Task: estimate the MACE-MPA-0 (machine-learned potential) result for the (111) facet of fluorite-type nickel disilicide (film thickness 9.3 Å).
Answer: surface energy 1.13 J/m²

Task: estimate the r2SCAN+rVV10 result for Heusler Co2FeSi (remark: doubtful).
Answer: density of states within about 0.4 eV of the Fermi level 0.283 states/eV per atom and spin polarisation near the Fermi level -1.48 %

Task: estimate the rigid-ion Morse (force field) result for the (101) facet of rutile germanium oxide (space group P42/mnm) (film thickness 9.6 Å).
Answer: surface energy 2.14 J/m²

Q: What does PW91 give for a neutral vacancy on the Co sublattice (V_Co) (6-fold site) in tetragonal tricobalt tetraoxide (space group I41/amd) (in the cobalt-rich limit, using a cell of 28 atoms) (remark: doubtful: it includes the strain energy of another functional's geometry)?
A: The formation energy is -0.92 eV.

Task: estimate the DFT-LDA result for InS (space group P-6m2).
Answer: volume 25.0 Å³ per atom
Measurements on InS (Pnnm) find a volume of 23.29 Å³/atom (diffraction).

Q: What does DFT (PBE) give for triclinic W2MoN3 (space group P1)?
A: The lattice constant a is 2.873 Å, the lattice constant b is 4.059 Å, the lattice constant c is 5.762 Å, the density is 13.59 g/cm³, the mean distance to the nearest neighbour is 2.164 Å and the mean distance from Mo to its 6 nearest neighbours is 2.225 Å.

Q: What does DFT (PBEsol) give for the (001) facet of orthorhombic CrNb2CN2 (space group Immm) (film thickness 9.2 Å)?
A: The density of states within about 0.2 eV of the Fermi level is 0.427 states/eV per atom, the spin polarisation near the Fermi level is 11.96 % and the largest spin moment on one atom is 1.891 μB.

Q: What does DFT (PBE) give for the (11-20) facet of trigonal Si5C (space group P3m1) (film thickness 3.6 Å)?
A: The calculated smallest direct gap is 0.765 eV.

Q: What does TPSS give for trigonal B6N3AsP2 (space group P31m) (remark: doubtful: the gap is so narrow that the bands may be inverted)?
A: The hole mass (harmonic mean over directions) is 0.335 m_e.

Q: What does WC give for the (10-10) surface of NiAs-type CrSb (space group P63/mmc) (6.8 Å film) (remark: doubtful: it includes the strain energy of another functional's geometry)?
A: The surface energy is 1.19 J/m².

Q: What does DFT (PBE) give for L11 PtCu (space group R-3m)?
A: The volume is 14.0 Å³ per atom.

Task: estimate the DFT (PBE) result for CuAu-ordered GaAlAs2.
Answer: volume 23.8 Å³ per atom

Q: What does DFT (PBEsol) give for monoclinic scandium orthotantalate (space group P21)?
A: The volume is 10.8 Å³ per atom.

Task: estimate the DFT (PBE) result for a neutral Al-on-In antisite in ScIn2AlN4 (space group C2/m) (32-atom cell, from the pure elements) (remark: doubtful: it includes the strain energy of another functional's geometry).
Answer: formation energy -2.87 eV

Q: What does PBE+D3(BJ) give for triclinic HfZrBr3Cl5 (space group P1) (remark: doubtful)?
A: The hole mass (harmonic mean over directions) is 3.210 m_e.

Q: What does DFT (PBEsol) give for the (010) surface of Fe3Ni (space group Cmmm) (3.9 Å film)?
A: The work function is 4.89 eV.